First-principles data

Crystal, Space group, System, Theory, Remark, Computed band gap [eV], measured
HfSnS₂Te₂, P3m1, "+3% uniaxial strain along [11-20], other dimensions held", HSE06+D3(BJ), -, 0.00, -
ZnNi₄AlP, P4/mmm, -, HISS, -, 0.00, -
cubic double perovskite Ba₂ScTaO₆, -, -, OFR2, -, 3.20, "band gap = 4.66 eV (powder, diffuse reflectance)"
Mo₂W₃C₅, Amm2, -, HSE06, -, 0.00, -
Sr₂AgMg, Amm2, -, HSE06, doubtful: it relaxed to a cell whose proportions differ from the given one's by over 8%, 0.00, -
KSnHI₂, P2₁/m, on the lattice of KSnFI2, HSE06, -, 3.00, -
PbCdSn₂Se₄, C2/m, +3% biaxial strain in the (010) plane, mTASK, -, 1.07, -
SiGe₄C, P3m1, +2.25% uniaxial strain along [1-100], LDA+SOC, -, 0.00, -
CaCd₅As₄, P3̄m1, -, LDA (VWN), -, 0.00, -
HfS₃, P2₁/m, -, optB88-vdW, -, 1.12, "optical gap = 2.8 eV (ZrSe3 type, optical absorption)"
Rb₃As, Fm3̄m, -, HSE06, -, 0.89, -
Al₂S₂Te, I4₁md, on the lattice of Ga2S2Te, PBE0, -, 4.25, -
chalcopyrite AgInS2, I-42d, +2% uniaxial strain along [100], HISS, -, 2.09, "unstrained AgInS2 (chalcopyrite, I-42d): band gap = 1.87 eV (direct)"
GaAl₄N₅, I4/m, -, DD-r2SCANH, -, 5.45, -
CdGeN₂, I4̄2d, -, HSE06, -, 2.04, -
ScInGaN3, P3m1, at 3 GPa, QSGW, -, 3.25, -
SrSe₃, P4̄2₁m, on the lattice of SrS3, evGW0@r2SCAN, -, 2.04, -
Ni₆InSn, P6̄m2, -, PBEsol, -, 0.00, -
NaTaOCl4, C2, -0.8% biaxial strain in the (100) plane, DD-RSH-CAM, -, 5.22, -
Ni₈SnGe, C2/m, -, PBEsol, -, 0.00, -
ScZrTaO₆, P4₂nm, +2.4% biaxial strain in the (001) plane, PBEsol, -, 3.25, -
Z phase (TaCrN), -, -0.5% biaxial strain in the (100) plane, rev-vdW-DF2, -, 0.00, -
KNaAu₂Te₂, Amm2, on the lattice of KNaAu2Se2, DD-r2SCANH, -, 2.42, -
TlAlPAs, Cm, -, evGW@r2SCAN, -, 0.96, -
MnIrCoSi, F-43m, at 12 GPa, HSE06, -, 0.00, -
VTeSe, P2/m, -, PBEsol+DMFT, -, 0.00, -
Ca₂SnO₄, Pbam, -, evGW0@r2SCAN, -, 4.96, band gap = 5.05 eV
NaLiScMnSe₄, P2/m, -, PBEsol+SOC, -, 0.00, -
Mg₂Cd₃S₄Se, Imm2, -, MS1, -, 2.17, -
Ta₄CuNiAl₄, Amm2, -, r2SCAN+rVV10, -, 0.00, -
Ti₃Fe₂Ga, P4/mmm, -, LDA, -, 0.00, -
TaFe4Pd, F-43m, -, HISS, -, 0.00, -